First-principles data

## Ti3HfCN3 (P4/mmm)
rev-vdW-DF2 results
remark: doubtful: it includes the strain energy of another functional's geometry
E_form: -1.77 eV per atom

## Ni4Sn (R-3m)
HSE06 results
remark: doubtful
atomic volume: 13.9 A^3/atom

## V2PdAuS4 (P312)
PBEsol+DMFT results
maximum long-time d-shell magnetic moment in the paramagnetic phase: 0.271 Bohr magnetons
max. instantaneous d moment: 1.816 Bohr magnetons
quasiparticle mass enhancement: 1.275

## La4FeCuCo2Ge8 (Cm), -1.5% (001) biaxial strain
r²SCAN results
D(E) averaged from about 0.4 eV below to about 0.4 eV above E_F: 0.497 states/eV per atom
E_strain: 4.427 meV per atom
avg. in-plane stress (+ = tension): -2.585 GPa

## SnPb3O6 (R3)
r2SCAN+rVV10 results
E_form: -1.42 eV per atom

## PdSi2 (Fm-3m)
HSE03 results
D(E) averaged from about 0.2 eV below to about 0.2 eV above E_F: 0.258 states/eV per atom
mean Fermi velocity ⟨v_F⟩: 9.145 10⁵ m/s

## L10 CoPt, +4.5% (001) biaxial strain
GGA-PBEsol results
atomic volume: 13.4 A^3/atom
observed: unstrained CoPt (P4/mmm): volume 13.34 Å³/atom (diffraction)

## Ru2Pt3Ag3 (Pmm2)
r²SCAN results
remark: doubtful: it includes the strain energy of another functional's geometry
E_form: 0.27 eV per atom

## PtCo3 (Pm-3m), -2.4% biaxial strain in the (110) plane, other dimensions held
GGA-PBEsol results
D(E) averaged from about 0.2 eV below to about 0.2 eV above E_F: 1.199 states/eV per atom
mean Fermi velocity ⟨v_F⟩: 3.165 10⁵ m/s
spin polarization ratio near the Fermi energy: -55.55 %
largest local spin magnetic moment μ_spin: 1.646 Bohr magnetons
magneto-crystalline anisotropy energy per atom (positive values indicate an easy axis): 0.113 meV per atom
magnetocrystalline anisotropy energy density (positive for an easy axis): 1.620 MJ/m³
observed: unstrained PtCo3 (phase not stated): magnetic anisotropy constant 2 MJ/m³ (chemically ordered)

## wurtzite magnesium selenide (P63mc), under uniaxial strain of -2.25% in the [11-20] direction
MN15 results
calculated VBM–CBM gap: 4.72 eV
observed: unstrained MgSe (zincblende, F-43m): band gap 4.0 eV

## K3Na2Br5 (I4/mmm)
r²SCAN results
electron effective mass: 0.38 mₑ

## La5ScP6 (C2/m)
r²SCAN results
D_calc: 4.851 g/cc
nearest-neighbor distance averaged over all atoms: 2.905 Å
lattice parameter along the a axis: 7.296 Å
lattice parameter b: 12.63 Å
cell length c: 7.292 Å
β (conventional cell): 109.5 deg

## Co5PtPdNi3 (Amm2)
GGA-PBEsol results
D(E) averaged from about 0.2 eV below to about 0.2 eV above E_F: 1.068 states/eV per atom
spin polarization ratio near the Fermi energy: -71.55 %
largest local spin magnetic moment μ_spin: 1.809 Bohr magnetons

## Cu3Ga (Fm-3m)
LAK results
D(E) averaged from about 0.2 eV below to about 0.2 eV above E_F: 0.265 states/eV per atom
mean Fermi velocity ⟨v_F⟩: 12.04 10⁵ m/s

## BaP2O4H4 (Ccce), uniaxially strained by +1% along [001], zero transverse strain
BLYP+D3(BJ) results
remark: doubtful: it relaxed to a cell whose proportions differ from the given one's by over 8%
electron effective mass: 0.59 mₑ

## SnSi2O6 (C222), P2 ordering, 67% unlike pairs
GGA-PBEsol results
atomic volume: 16.4 A^3/atom

## Zn6SSe2Te3 (Pm), -3% (001) biaxial strain
GGA-PBEsol results
orientationally averaged effective hole mass (harmonic average): 0.213 mₑ
E_strain: 17.84 meV per atom
avg. in-plane stress (+ = tension): -3.891 GPa

## In2Al6AsPSb6 (Cm), -4.5% biaxial strain in (001), no Poisson relaxation
GGA-PBEsol results
remark: doubtful: two programs disagree under PBEsol
E_strain: 52.37 meV per atom

## Ba2EuSb2 (P-3m1)
WC results
largest local spin magnetic moment μ_spin: 6.852 Bohr magnetons

## Mo5Cr (C2/m)
GGA-PBEsol results
atomic volume: 14.7 A^3/atom

## GaAlPAs (Pmm2), at a pressure of 1.5 GPa
GW (G0W0@r2SCAN) results
calculated minimum direct energy gap: 2.222 eV

## Al2PN (Amm2)
mTASK results
photon energy at which the absorption coefficient reaches 10 μm⁻¹: 3.602 eV
reflectivity R(λ = 589 nm): 20.84 %
refractive index at 589 nm: 2.659
k (589 nm): 0.217
refractive index at 193 nm: 3.064
k (193 nm): 1.640

## GeBi2S2Te2 (Imm2)
r²SCAN results
D_calc: 6.289 g/cc
nearest-neighbor distance averaged over all atoms: 2.651 Å
lattice parameter along the a axis: 5.729 Å
lattice parameter b: 6.159 Å
cell length c: 12.12 Å
avg. NN distance at the Bi site (6 neighbors): 3.020 Å

## Ag4Cu5 (I4/mmm)
MACE-MPA-0 (machine-learned potential) results
E_form: 0.04 eV per atom

## face-centered cubic argon
sX-LDA results
electron effective mass: 0.60 mₑ
observed: electron mass 0.5 m_e (solid, from Wannier series of Xe impurity, impurity exciton spectra)

## In7Pb5 (Pmm2), +1.5% (001) biaxial strain
HSE06 results
atomic volume: 29.0 A^3/atom

## Sr3Sc3Ge2NbO14 (P321)
HSE06 results
calculated VBM–CBM gap: 5.63 eV

## KBa2O6I (R-3)
GGA-PBEsol results
E_form: -1.92 eV per atom

## Nb3Mo2Al (P4/mmm)
GGA-PBEsol results
atomic volume: 16.4 A^3/atom

## CaZn2As2 (P4/nmm)
LDA results
reflectivity R(λ = 589 nm): 49.54 %
refractive index at 589 nm: 3.365
k (589 nm): 2.761
refractive index at 193 nm: 1.247
k (193 nm): 2.020

## CaMnF6 (P312)
r²SCAN results
transverse sound velocity v_t of the polycrystalline aggregate: 2.505 km/s
Debye temperature from elastic constants: 350.1 K

## Rh2ZnNiBi8 (I4/mmm)
PET-OMat-S (machine-learned potential) results
remark: without LO-TO splitting
highest-frequency Γ mode without LO–TO splitting: 124 cm-1